First-principles data

With HISS, we obtain for monoclinic AgZnInSe3 (Cm) a calculated widest gap near the Fermi level of 1.348 eV and a calculated gap between filled and empty levels of 1.348 eV.
With HSE06, we obtain for the point defect Cr_P in orthorhombic Ag3PSe4 (Pmn2_1) (sublattice concentration 1/4) a calculated widest gap near the Fermi level of 0.799 eV, a calculated gap between filled and empty levels of 0.042 eV, a net spin moment of the cell of 1 μB and a largest spin moment on one atom of 2.549 μB.
With PBEsol, we obtain for trigonal ScInAl2N4 (P3m1) a calculated widest gap near the Fermi level of 1.101 eV and a calculated gap between filled and empty levels of 1.101 eV.
Calculations on MgCd2Te3 (Cc) with r²SCAN yield a calculated widest gap near the Fermi level of 1.777 eV and a calculated gap between filled and empty levels of 1.777 eV.
Calculations on orthorhombic SnGeO4 (Cmmm) with BLYP yield a calculated widest gap near the Fermi level of 0.861 eV and a calculated gap between filled and empty levels of 0.861 eV.
Calculations on the point defect Cu_Si (site 5 of 5) in trigonal silicon carbide (SiC) (P3m1) (sublattice concentration 1/35) with LDA yield a calculated widest gap near the Fermi level of 1.166 eV and a calculated gap between filled and empty levels of 0.053 eV. Measurements on undoped SiC (phase not stated) find a band gap of 2.9 eV.
With DD-RSH-CAM, we obtain for orthorhombic MgCd3Se2Te2 (Amm2) a calculated widest gap near the Fermi level of 2.029 eV and a calculated gap between filled and empty levels of 2.029 eV.
Calculations on NaGdSe2 (R-3m) with HSE06 yield a calculated widest gap near the Fermi level of 2.323 eV, a calculated gap between filled and empty levels of 2.323 eV and a largest spin moment on one atom of 7.032 μB.
With r²SCAN, we obtain for a free-standing 2D crystal of ScGeBiTe4 a calculated widest gap near the Fermi level of 1.030 eV and a calculated gap between filled and empty levels of 1.030 eV.
Calculations on a neutral As-on-P antisite (site 2 of 2) in Ga6P4SbAs (C222) (48-atom cell) with LDA yield a calculated widest gap near the Fermi level of 0.571 eV and a calculated gap between filled and empty levels of 0.571 eV.
Calculations on the neutral point defect Y_Sc in rhombohedral YScO2 (R-3m) (28 atoms per supercell) with r²SCAN50 yield a calculated widest gap near the Fermi level of 0.341 eV and a calculated gap between filled and empty levels of 0.341 eV.
Calculations on the point defect Sb_P (next to 4 Al) in hexagonal GaAl2P3 (P6_3mc) (sublattice concentration 1/18) with HSE06 yield a calculated widest gap near the Fermi level of 2.035 eV and a calculated gap between filled and empty levels of 2.035 eV.
Calculations on the point defect Ni_Li in tetragonal Li2CuAsS4 (I-42m) (sublattice concentration 1/8) with HSE06 yield a calculated widest gap near the Fermi level of 1.070 eV, a net spin moment of the cell of 1 μB and a largest spin moment on one atom of 0.928 μB.
With LDA, we obtain for tetragonal silver gallium sulfide a calculated widest gap near the Fermi level of 0.768 eV and a calculated gap between filled and empty levels of 0.768 eV. Experiment gives it a band gap of 2.7 eV.
Calculations on WMoS4 (R3m) with GFN1-xTB (tight binding) (remark: doubtful: it relaxed to a cell whose proportions differ from the given one's by over 8%) yield a calculated widest gap near the Fermi level of 0.735 eV and a calculated gap between filled and empty levels of 0.735 eV. As measured, WMoS4 (alloy, P63/mmc) has a band gap of 1.4 eV (photoluminescence at ambient conditions).
With HSE06, we obtain for the neutral point defect V_P in hexagonal Li2Ba2PSb (P-6m2) (24 atoms per supercell) a calculated widest gap near the Fermi level of 0.563 eV and a calculated gap between filled and empty levels of 0.000 eV.